Simulation summary

With r2SCAN+rVV10, we obtain for BaCaNi in P2_1/m, No. 11 an atomic volume of 34 A^3/atom.
With r2SCAN+rVV10, we obtain for trigonal Na4Ti5O12 an atomic volume of 11 A^3/atom. In the lab, Na4Ti5O12 (P3) shows a volume of 11.15 Å³/atom (295 K, diffraction).
Calculations on KBaIr in P-3m1, No. 164 with r²SCAN yield an atomic volume of 47 A^3/atom.
With rev-vdW-DF2, we obtain for LaAsOS2 in P21/c an atomic volume of 22 A^3/atom.
With r²SCAN, we obtain for ScTaC in P-3m1, No. 164 an atomic volume of 15 A^3/atom.
Calculations on Hf3Te4 in C2/m, No. 12 with r2SCAN+rVV10 yield an atomic volume of 26 A^3/atom.
With r²SCAN, we obtain for Ti2V2Ru in I4/mmm, No. 139 an atomic volume of 15 A^3/atom.
With r2SCAN+D4, we obtain for Ta5Se2 in I4/mmm, No. 139 an atomic volume of 19 A^3/atom.
With r²SCAN, we obtain for Hf5CN3F in R3m, No. 160 (ISPIN = 1) an atomic volume of 14 A^3/atom.
With r2SCAN+rVV10, we obtain for TaTe5 in Cmcm, No. 63 an atomic volume of 32 A^3/atom.
Calculations on TiAg20Au15 in Pmm2, No. 25 with PBEsol yield an atomic volume of 17 A^3/atom.
Calculations on PrAgZnAs2 in P3m1, No. 156 with r²SCAN yield an atomic volume of 22 A^3/atom.
Calculations on TiTaTc2 in Fm-3m, No. 225 with r²SCAN yield an atomic volume of 15 A^3/atom.
With r²SCAN, we obtain for Ba4AlSi3 in Pmm2, No. 25 an atomic volume of 33 A^3/atom.
With HSE06, we obtain for Ag2CrO4 in Pnma an atomic volume of 14 A^3/atom. When it is measured, the volume is 13.99 Å³/atom (diffraction).
With r²SCAN, we obtain for Sr2Ni9Ga in Cmmm, No. 65 an atomic volume of 14 A^3/atom.
With r²SCAN, we obtain for HfNb3C4 in C2/m, No. 12 an atomic volume of 12 A^3/atom.
Calculations on HfTe5 in Cmcm, No. 63 with r2SCAN+rVV10 yield an atomic volume of 34 A^3/atom. Experiment gives it a volume of 32.95 Å³/atom (diffraction).
With r²SCAN, we obtain for ZrCoSi in Pnma, No. 62 an atomic volume of 15 A^3/atom.
Calculations on InGa3O6 in Cm, No. 8 with r²SCAN yield an atomic volume of 12 A^3/atom.
With r2SCANh, we obtain for Sn3Te4 in R-3m an atomic volume of 33 A^3/atom.
With r²SCAN, we obtain for ScNi2Ge3 in I4/mmm an atomic volume of 17 A^3/atom.
With r²SCAN, we obtain for Zr3SnN2 in P6_3/mmc, No. 194 an atomic volume of 15 A^3/atom.
With r²SCAN, we obtain for SrCaAl4O8 in P21 an atomic volume of 13 A^3/atom.
Calculations on CdAsP in Pna2_1, No. 33 with r²SCAN yield an atomic volume of 26 A^3/atom.
With r2SCAN+rVV10, we obtain for In36TcTe17Se18 in P3m1, No. 156 an atomic volume of 32 A^3/atom.
Calculations on Hg3BeS4 in I-42m with r²SCAN yield an atomic volume of 22 A^3/atom.
Calculations on HfSn2O6 in Pnnm with r²SCAN yield an atomic volume of 12 A^3/atom.
With r²SCAN, we obtain for NbFeAl in Cmcm, No. 63 an atomic volume of 15 A^3/atom.
With r2SCAN+rVV10, we obtain for RbHgBr3 in C2/c an atomic volume of 35 A^3/atom.
With r²SCAN, we obtain for HoGaO3 in Pnma an atomic volume of 11 A^3/atom.
Calculations on KGe3Te4 in Cmmm, No. 65 with r2SCAN+rVV10 yield an atomic volume of 28 A^3/atom.